r2SCAN run on NaVO₂F₂ (P2₁, no. 4) finished: volume = 12.6 Å³/atom; vs observed: volume = 12.96 Å³/atom (diffraction)
r2SCAN run on Hf₂Zr₈MnSb₅ (I422, no. 97) finished: volume = 21.7 Å³/atom
r2SCAN run on La3Ni6Si2 (Im-3m) finished: volume = 16.5 Å³/atom
r2SCAN run on Ca₅V₃O₁₃ (P6₃/m, no. 176) finished: volume = 13.8 Å³/atom
r2SCAN run on NaV₃O₈ (P2₁/m, no. 11) finished: volume = 12.4 Å³/atom
r2SCAN run on TiPt12In3 (P4/mmm) finished: volume = 15.9 Å³/atom
r2SCAN+rVV10 run on Ge₄SbSe₅ (Immm, no. 71) finished: volume = 22.7 Å³/atom
r2SCAN+rVV10 run on PrAsTe (Pnma, no. 62) finished: volume = 27.6 Å³/atom; vs observed: volume = 26.90 Å³/atom (153 K, diffraction)
HSEsol run on cubic BAs (F-43m) finished: volume = 13.4 Å³/atom; vs observed: volume = 13.63 Å³/atom (diffraction)
r2SCAN run on CaPt₂Al₂ (I4/mmm, no. 139) finished: volume = 18.7 Å³/atom
r2SCAN+U run on ZnMo₈O₁₀ (Cc, no. 9) finished: volume = 12.7 Å³/atom
r2SCAN run on La₃₅YMo₆O₇₂ (P1, no. 1) finished: volume = 15.9 Å³/atom
r2SCAN run on Mg₂CdS₃ (Cmc2₁, no. 36) finished: volume = 23.4 Å³/atom
HSE06 run on ordered Cd₀.₈Zn₀.₂O (I4/m, no. 87) finished: volume = 12.4 Å³/atom
r2SCAN run on Na2Ti3O7 (P21/m) finished: volume = 12.1 Å³/atom; vs observed: volume = 12.16 Å³/atom (diffraction)
r2SCAN run on Ta₃₆Al₁₂SiC₁₁ (P2/m, no. 10), non-spin-polarized finished: volume = 15.0 Å³/atom
r2SCAN run on SmPO4 (P21/c) finished: volume = 11.9 Å³/atom; vs observed: volume = 11.85 Å³/atom (diffraction)
r2SCAN run on Bi₂GeO₅ (Cmc2₁, no. 36) finished: volume = 14.7 Å³/atom; vs observed: volume = 14.46 Å³/atom (diffraction)
r2SCAN+D4 run on Ge₅As₂Te₈ (P3̄m1, no. 164) finished: volume = 26.9 Å³/atom
r2SCAN run on MgO finished: volume = 9.3 Å³/atom; vs observed: volume = 9.34 Å³/atom (296 K, diffraction)
r2SCAN+rVV10 run on L21 Pd₂HfIn finished: volume = 17.3 Å³/atom
r2SCAN+rVV10 run on Ga(NO₂)(NO₃)₄ (C2, no. 5) finished: volume = 12.1 Å³/atom; vs observed: volume = 12.78 Å³/atom (173 K, diffraction)
r2SCAN run on Pr₂MgIr₂ (Immm, no. 71) finished: volume = 22.8 Å³/atom
r2SCAN run on LiInSiO₄ (Pnma, no. 62) finished: volume = 11.0 Å³/atom; vs observed: volume = 11.02 Å³/atom (293 K, diffraction)
r2SCAN run on MgZn2N2 (P-3m1) finished: volume = 10.8 Å³/atom
r2SCAN run on CuZn₃ (P3m1, no. 156) finished: volume = 13.2 Å³/atom
r2SCAN+rVV10 run on Ti5CuSb3 (P63/mcm) finished: volume = 17.3 Å³/atom
PBE0 run on Mg8Sc15AlO32 (R-3m) finished: volume = 11.8 Å³/atom
r2SCAN run on InNb₁₆V₁₅O₈₀ (Cm, no. 8) finished: volume = 16.6 Å³/atom
PBE0 run on Ba8Sr23IrO32 (Pmmm) finished: volume = 18.1 Å³/atom
r2SCAN run on CsCl-type MgRh finished: volume = 14.8 Å³/atom; vs observed: volume = 14.88 Å³/atom (diffraction)
r2SCAN run on WCo3 (P-6m2) finished: volume = 12.3 Å³/atom; vs observed: WCo3 (P63/mmc): volume = 11.69 Å³/atom (diffraction)